First-principles data

| crystal | symmetry | case | expt. | theory | result |
|---|---|---|---|---|---|
| AlB<sub>2</sub>InP<sub>4</sub> | Pmm2, No. 25 | - | - | PBEsol | formation energy -0.10 eV per atom |
| CuNiRu<sub>2</sub> | P4mm, No. 99 | - | - | PBEsol | formation energy 0.14 eV per atom |
| GeIn<sub>4</sub>O<sub>14</sub>Si<sub>3</sub> | P1, No. 1 | - | - | MACE-MPA-0+D3(BJ) (machine-learned potential) | bulk modulus 131 GPa |
| RuSi | P2<sub>1</sub>/c, No. 14 | keeping the CoSi lattice | unstrained RuSi (P213): band gap 0.31 eV (activated resistivity) | r2SCAN+SOC | calculated band gap 0.00 eV |